Formula, Symmetry, Functional, Mean atomic volume [A^3/atom], measured
Cu4ZnSn, F-43m, DFT (r2SCAN), 13.8, -
Rb2AgAsSe4, Fddd, r2SCAN+rVV10, 31.3, -
RbInP, C2/m, r2SCAN+rVV10, 28.4, -
AlNbO4, I41md, r2SCANh, 10.2, -
half-Heusler HfNiSn, No. 216, DFT (r2SCAN), 18.7, volume 18.76 Å³/atom (diffraction)
YSnSi, No. 63, rev-vdW-DF2, 22.9, -
Sn3As2Te, P-3m1, r2SCAN+rVV10, 25.8, -
K7Cu5Si5H10, P321, hybrid DFT (HSE06), 23.9, -